{"compound": "Hf3Te4", "space_group": "P6_3/m", "method": "r2SCAN+rVV10", "mean atomic volume [Å3/atom]": 28.8}
{"compound": "Mo3P", "space_group": "C2/m", "system": "(1 1 0) face", "method": "r²SCAN", "work function φ [eV]": 4.27}
{"compound": "BiFeO3", "space_group": "P4mm", "method": "r2SCAN+U", "net magnetization [μB/atom]": 0.00, "experimental value": "BiFeO3 (perovskite): saturation moment per atom 0.01 μB (in a saturating field, 5 K, weak ferromagnetism of canted antiferromagnet, epitaxial film, SQUID magnetometry)"}
{"compound": "AlC3Hf4", "space_group": "P6_3/mmc", "system": "neutral Al monovacancy (V_Al)", "method": "r²SCAN", "change in net magnetic moment per vacancy [μB]": 0.00}
{"compound": "CdCl4Na2", "space_group": "Pbam", "method": "r²SCAN", "modulus of rigidity [GPa]": 12, "Young's modulus [GPa]": 32}
{"compound": "CdI3K", "space_group": "Pnma", "method": "HSE", "E_f [eV atom⁻¹]": -1.07}
{"compound": "Ca2Fe2O7", "space_group": "Fd-3m", "method": "r²SCAN", "largest site-resolved magnetic moment [μB]": 2.38, "Js [T]": 0.58, "absolute spin polarisation at the Fermi level [%]": 26, "energy gain of the FM state over the most stable alternative spin configuration [meV per magnetic atom]": 7}
{"compound": "VCr", "space_group": "Pm-3m", "system": "(111) surface", "method": "r²SCAN", "work function φ [eV]": 3.87}
{"compound": "As6Mg4Rh7", "space_group": "Im-3m", "system": "(1 1 1) face", "method": "the study of adsorption in HSE06+D4 (starting from r2SCAN's structures)", "remark": "on one of two sides that nearly tie", "ΔE_ads of H (HSE06-D4) [eV]": -0.58, "E_ads of CO (HSE06+D4) [eV]": -1.65, "HSE06-D4 adsorption energy of H relative to that of CO [eV]": 1.07}
{"compound": "scheelite-type CeMo2NaO8", "space_group": "I-4", "method": "HSE", "theoretical smallest direct gap [eV]": 2.78}
{"compound": "CaHf2N3", "space_group": "Pnma", "system": "(1 0 2) face", "method": "r²SCAN", "γ_surf [J/m²]": 1.35}
{"compound": "α-GaN", "system": "(10-10) face, against: CdTe", "method": "r2SCAN+rVV10", "semilocal ionisation potential IP = E_vac − EV [eV]": 6.01, "electron affinity at the semilocal level [eV]": 3.69, "experimental value": "electron affinity 4.06 eV ((10-10) face, scanning tunnelling spectroscopy in vacuum); GaN (P63mc): ionisation energy 7.5 eV (p-type; sum of electron affinity and band gap)"}
{"compound": "AgIn3Sb2Te2", "space_group": "P-4m2", "system": "interstitial Cu", "method": "the study of a defect (r2SCAN+rVV10, against HSE06's band edges)", "defect formation energy at mid-gap under the most favorable growth conditions [eV]": 0.78, "formation energy of the interstitial with the Fermi level at midgap, referenced to the pure element [eV]": 0.78}
{"compound": "ZrTi3Sb2", "space_group": "I4mm", "system": "(001) surface", "method": "r²SCAN", "γ_surf [J/m²]": 1.18}
{"compound": "Al3Fe4Ge", "space_group": "P4/mmm", "method": "r²SCAN", "theoretical bandgap energy [eV]": 0.00}
{"compound": "Cu2In2SeS3", "space_group": "C2", "system": "Cr on In's site", "method": "the study of a defect (r2SCAN, against HSE06's band edges)", "defect formation energy at mid-gap under the most favorable growth conditions [eV]": 0.92, "defect formation energy at mid-gap on the lowest-energy site under the most favorable growth conditions [eV]": 0.92}